Calculated properties

(0 0 1)-oriented TaNb2C3 surface [Immm], film thickness 9.5 Å by vdW-DF-cx => vacuum work function 3.95 eV
Ni3Si [Pm-3m], (111) surface, 10.0 Å film by GGA-PBEsol => vacuum work function 5.08 eV
NaCO2 [P21/c], (001) surface, 15.6 Å film by GGA-PBEsol => vacuum work function 4.45 eV
(1 0 0)-oriented PtNiGeSi surface [Pmn2_1], film thickness 5.3 Å by GGA-PBE => vacuum work function 4.64 eV
TiTaSi4, (110) thin film, thickness: approx. 8 Å, indexing: ordered cell by GGA-PBE => vacuum work function 4.33 eV
GeSSe [P3m1], isolated sheet, 4 layers thick by PBE+D3(BJ) (remark: doubtful) => vacuum work function 5.51 eV
(11-20)-oriented CaGeSi surface [R3m], film thickness 7.8 Å by GGA-PBE => vacuum work function 3.20 eV
hcp Pd [P63/mmc], (10-10) surface, 18.8 Å film by GGA-PBEsol => vacuum work function 5.31 eV [experiment: Pd (Fm-3m): work function 5 eV (polycrystal, preferred literature value)]
TiSnSSe3, P-for-S substitution (P_S) in a sheet, 1 in every 6 substituted by GGA-PBE => vacuum work function 5.83 eV
(11-20)-oriented RuNiAl6 surface [P-6m2], film thickness 10.4 Å by LDA => vacuum work function 4.68 eV
(0001)-oriented D019 WIr3 surface, film thickness 11.0 Å by rev-vdW-DF2 => vacuum work function 5.70 eV
(1 0 0)-oriented C49-TiSi2 surface, film thickness 7.0 Å by optB88-vdW => vacuum work function 4.40 eV [experiment: TiSi2 (Fddd): work function 3.95 eV]
(1 0 0)-oriented Ag2CuSn surface [Pmn2_1], film thickness 9.5 Å by GGA-PBEsol => vacuum work function 4.62 eV
(10-10)-oriented hexagonal MnSb surface, film thickness 10.6 Å by GGA-PBEsol => vacuum work function 4.60 eV
(0 1 0)-oriented TiNbMo2 surface [Imm2], film thickness 8.8 Å by GGA-PBEsol => vacuum work function 4.52 eV
(1 1 0)-oriented TiVGe4 surface [F222], film thickness 8.5 Å by optB88-vdW => vacuum work function 4.01 eV
(0 0 1)-oriented Fe surface [Fm-3m], film thickness 9.1 Å by GGA-PBEsol (remark: doubtful) => vacuum work function 4.89 eV [experiment: Fe (bcc, Im-3m): work function 4.68 eV (single crystal, (001) face)]
1T-TiSe2 [P-3m1], isolated sheet, 2 layers thick by PBE+D3(BJ) => vacuum work function 5.34 eV
(1 1 0)-oriented LiRuGa2 surface [Fm-3m], film thickness 8.6 Å by GGA-PBEsol => vacuum work function 4.33 eV
C [Fmmm], isolated sheet, thickness 1 layer by rev-vdW-DF2 => vacuum work function 4.40 eV [experiment: C (graphene): work function 4.5 eV (monolayer, neutral graphene)]
MgAu, (110) thin film, ca. 9 Å thick, outermost magnesium exchanged for cadmium by PBE+D3 => vacuum work function 4.41 eV
MnCoPdNi [Pmm2], (110) surface, 4.2 Å film by r²SCAN => vacuum work function 4.68 eV
GeSb2Se2Te2, neutral Ge-on-Se antisite defect (Ge_Se) (next to 3 Sb) in a sheet, supercell size: 28 atoms by GGA-PBEsol (remark: doubtful) => vacuum work function 5.48 eV
(11-20)-oriented NbWMo surface [P3m1], film thickness 9.0 Å by GGA-PBEsol => vacuum work function 4.59 eV
VNiSi [F-43m], (110) surface, 3.8 Å film by GGA-PBE => vacuum work function 4.13 eV
(0 0 1)-oriented B20 MnSi surface [P2_13], film thickness 4.5 Å by GGA-PBEsol => vacuum work function 4.46 eV
(1 1 0)-oriented CrAu4 surface [I4/m], film thickness 13.8 Å by RPBE => vacuum work function 4.41 eV
FeB [Cmcm], (001) surface, 8.9 Å film by r²SCAN (remark: doubtful) => vacuum work function 4.87 eV [experiment: FeB (Pnma): work function 3.6 eV]
MnZnPCl [R3m], isolated sheet, 3 layers thick by LDA (remark: not the ground state; doubtful) => vacuum work function 5.10 eV
Ge2SiC [R3m], (11-20) surface, 7.1 Å film by PBE+D3(BJ) => vacuum work function 4.52 eV
AuCuSn2, (10-10) thin film, ca. 7 Å thick by GGA-PBE => vacuum work function 4.07 eV
(1 1 0)-oriented bcc Ta surface, film thickness 4.7 Å by GGA-PBE => vacuum work function 4.58 eV [experiment: work function 4.8 eV (bcc, (110) face)]